DFT-PBE run on ilmenite-type lithium metaniobate, Pb_Li, 1 in 8 finished: total magnetic moment per cell = 1 Bohr magnetons, largest atomic spin magnetic moment = 0.192 Bohr magnetons
DFT-PBEsol run on monoclinic Hf2TiN3 (100) surface (No. 12), 13.2 Å film finished: mean nearest-neighbour distance = 2.142 Å, z_max − z_min of the slab's atomic positions = 11.12 Å, shortest interatomic distance d_min = 2.046 Å
DFT-PBEsol run on TiNi3Al2 (P-3m1) finished: lattice parameter along the a axis = 4.095 Å, c-axis lattice parameter = 5.021 Å, volumetric mass density = 6.330 g/cm^3, mean nearest-neighbour distance = 2.494 Å, shortest interatomic distance d_min = 2.492 Å
mBJ run on tetragonal HfTiSi2O8 (No. 119), P_O (site 2 of 2), 1 in 24 (remark: doubtful) finished: theoretical width of the largest electronic gap close to E_F = 1.798 eV
SevenNet-0+D3(BJ) (machine-learned potential) run on orthorhombic Cs2TiCl4Br2 (110) surface (No. 44), 18.0 Å film finished: E_surf = 0.14 J/m²
DFT-r2SCAN run on TiVO4 (P-421m) finished: average DOS within approximately ±0.4 eV of the Fermi level = 0.350 states/eV per atom, spin polarization around the Fermi energy = 99.52 %, largest atomic spin magnetic moment = 0.805 Bohr magnetons
DFT-PBEsol run on Li4Na2HgPb (P4/mmm), neutral Li-on-Hg antisite, 32-atom cell finished: average DOS within approximately ±0.4 eV of the Fermi level = 0.392 states/eV per atom
DFT-r2SCAN run on tetragonal tungstia (WO3) (No. 113), N_O (next to 1 W), 8.33% N finished: total magnetic moment per cell = 1 Bohr magnetons
DFT-PBEsol run on gamma-indium sesquiselenide, V_Se^{0} (site 1 of 3), 30-atom cell finished: mean outward relaxation of the nearest neighbours around the defect = -0.157 Å, maximum change in position of a host atom = 0.736 Å
DFT-PBEsol run on monoclinic Pt3S2Se4 (No. 12), V_S^{0}, 27-atom cell finished: mean outward relaxation of the nearest neighbours around the defect = 0.020 Å, maximum change in position of a host atom = 0.116 Å
MACE-MPA-0 (machine-learned potential) run on rhombohedral Cd2HfSnO6 (No. 146) finished: Hill-averaged shear modulus G_H = 73.36 GPa, isotropic Young's modulus in the Voigt–Reuss–Hill (VRH) scheme = 191.2 GPa, elastic modulus C11 = 292.6 GPa, elastic modulus C12 = 136.6 GPa, elastic modulus C13 = 109.1 GPa, elastic modulus C33 = 199.8 GPa
DFT-PBE run on hexagonal CoCu (No. 187) finished: average DOS within approximately ±0.2 eV of the Fermi level = 0.975 states/eV per atom, average band velocity magnitude at E_F = 3.201 10⁵ m/s, spin polarization around the Fermi energy = -64.51 %, largest atomic spin magnetic moment = 1.585 Bohr magnetons
Vashishta (force field) run on α-cristobalite SiO2 (P41212), (001) surface, 12.4 Å film finished: E_surf = 0.32 J/m²; vs measured: SiO2 (amorphous): mean surface energy 0.259 J/m² (296 K, heat of solution)
DFT-r2SCAN run on CsRb2TaO8 (I-42m) finished: average volume per atom = 17.7 Å3/atom
HSE06@PBE run on wurtzite gallium monophosphide (11-20) surface, 7.7 Å film finished: theoretical minimum direct band gap = 2.577 eV; vs measured: GaP (wurtzite, P63mc): band gap 2.13 eV (nanostructure, 4 K)
PET-OMat-S+D3(BJ) (machine-learned potential) run on trigonal Ga6P5As (No. 156) finished: formation enthalpy = -0.37 eV atom⁻¹